First-principles data

At the PBEsol level, Ba9Ge4O (I4/m) shows a volume of 34.9 Å3/atom. According to r2SCAN, CdMg3Se4 (I-42m) has a second-order elastic constant C33 of 63.43 GPa, a second-order elastic constant C44 of 25.18 GPa, a ν_H of 0.348, a v_L (polycrystal) of 4.355 km s⁻¹, a transverse sound velocity v_t of the polycrystalline aggregate of 2.105 km s⁻¹ and a Debye temperature (elastic) of 235.3 K. At the r2SCAN+SOC level, PdPtLiZn (I4/mmm) shows an enthalpy of formation of -0.56 eV per atom. At the HSE06 level, La₃LuO (Pm3̄m) shows a bulk elastic modulus of 54 GPa. At the PBEsol level, Mn₃N₂ (I4/mmm) (remark: not the ground state) shows a lattice parameter along the a axis of 2.796 Å, a c-axis lattice parameter of 11.86 Å, a mass per unit volume of 6.903 g/cm³, a mean nearest-neighbour distance of 1.896 Å, a d_min(Mn–first shell) of 1.859 Å and a maximum first-shell bond length around manganese of 1.995 Å. When it is measured, a = 2.974, c = 12.126 Å (tetragonal). According to r2SCAN, MnK₂Cl₄Br₂ (I4/mmm) (uniaxial strain ∥ [001]: +2.4%) has a maximum spin magnetic moment on a single atom of 3.077 μB. At the AM05 level, NaCl-type LiH shows a ν_H of 0.060, a v_L (polycrystal) of 10.95 km s⁻¹, a transverse sound velocity v_t of the polycrystalline aggregate of 7.491 km s⁻¹ and a Debye temperature (elastic) of 1208 K. In the lab, LiH (Fm-3m) shows a Poisson's ratio of 0.08 (polycrystal, 298 K, 7Li isotope, ultrasound), a longitudinal speed of sound of 10.15 km/s (polycrystal, 298 K, 7Li isotope, Voigt average of single-crystal constants, ultrasound), a transverse speed of sound of 7.18 km/s (polycrystal, 298 K, 6Li isotope, ultrasound) and a Debye temperature of 1083 K (300 K, from elastic constants, from ultrasonic elastic constants). At the rev-vdW-DF2 level, Pb₂SeBr₂ (R3̄m) (uniaxial strain ∥ [11̄00]: -3.6%) shows a volume of 32.4 Å3/atom. At the PBEsol level, BiFe₂SbO₈ (Immm) shows a volume of 11.1 Å3/atom. According to WC, CsScMnI6 (P312) (+3% biaxial strain in the (0001) plane) has a net magnetic moment μ of 0.56 μB/atom. At the PET-OMat-S (machine-learned potential) level, a 2D sheet of Sn₂SeTe (ε_biax = -2.4% in plane) shows an energy difference ΔE with respect to the unstrained lattice of 10.09 meV per atom and a mean in-plane stress (σ_xx + σ_yy)/2 (negative in compression) of -2.826 N/m. According to PBEsol, GaIn₂As₃ (C2/m) ((001) plane strained biaxially by +2%) has a maximum first-shell bond length around gallium of 3.274 Å and an out-of-plane strain normal to (001) of -1.110 %. At the HSE06 level, chalcopyrite BeGeN₂ shows a theoretical electronic band gap of 4.49 eV. When BeGeN2 (Pmc21) is measured, the band gap is 4.9 eV (powder, diffuse reflectance). At the HISS level, Sn₂Au₂Ce (I4/mmm) (remark: doubtful) shows a net magnetic moment μ of 0.20 μB/atom. At the vdW-DF level, CrAs2 (P-6m2) shows a volume of 18.9 Å3/atom. According to PBEsol, CoMn (Pm3̄m) has a volume of 11.1 Å3/atom. According to r2SCAN+D3(BJ), Mo₂TiSe₆ (P3m1) (+3.6% shear, axes [11̄00] and [112̄0]) has a density of states within about 0.2 eV of the Fermi energy of 0.142 states/eV per atom, an energy difference ΔE with respect to the unstrained lattice of 4.802 meV per atom and a stress in shear of 2.080 GPa. At the r2SCAN level, Al₇As₄Sb₃ (R3) shows a volume of 25.5 Å3/atom. According to SG4, YCaPTe (R3m) has an enthalpy of formation of -1.51 eV per atom. At the PBEsol level, Hf₂CaBaO₆ (Fm3̄m) shows a volume of 14.0 Å3/atom. At the PBEsol level, Ag2Pb3 (P63/mmc) shows a bulk elastic modulus of 58 GPa. According to HSE06, Nb₂TaSr₄LiO₁₂ (I4/mmm) has a theoretical electronic band gap of 4.05 eV. According to r2SCAN+D3(BJ), Hf4S2Se5Te (P3m1) has a lattice parameter along the a axis of 3.735 Å, a c-axis lattice parameter of 24.87 Å, a mass per unit volume of 7.189 g/cm³ and a mean nearest-neighbour distance of 2.637 Å. At the r2SCAN level, Ga4TiO8 (C2/m) (at 2 GPa) shows a maximum first-shell bond length around oxygen of 2.058 Å and a relative volume change of -1.207 %. According to PET-OMAD-S (machine-learned potential), ZnPtHfMg (P4₂/mmc) (under biaxial strain of +3.6% in the (001) plane, other dimensions fixed) has an energy difference ΔE with respect to the unstrained lattice of 33.64 meV per atom and a mean biaxial stress (tension positive) of 8.300 GPa. At the DD-r2SCANH level, C₆H₄F₄Br₂N₂ (P1̄) (fixed C₆H₄F₄I₂N₂ cell) shows a theoretical electronic band gap of 7.46 eV. According to r2SCAN, Sr₃BaO₄ (Pm3̄m) has an enthalpy of formation of -2.88 eV per atom. According to r2SCAN+rVV10, MoW₂Se₂Te₄ (P3m1) (remark: doubtful: it includes the strain energy of another functional's geometry) has an enthalpy of formation of -0.27 eV per atom. According to HSEsol, TlTaO4 (P2/c) has a theoretical electronic band gap of 3.55 eV. At the r2SCAN+D3(BJ) level, GaOBr (Pmmn) shows an arithmetic mean of the Voigt and Reuss shear moduli of 27.79 GPa, a VRH-averaged elastic modulus E of 69.40 GPa and a ν_H of 0.249. According to WC, SnCuSr (P6₃/mmc) has a density of states within about 0.2 eV of the Fermi energy of 0.899 states/eV per atom. According to rVV10, ReV₂S₆ (Cm) (uniaxial strain ∥ [010]: +1.5%) has a theoretical electronic band gap of 0.00 eV.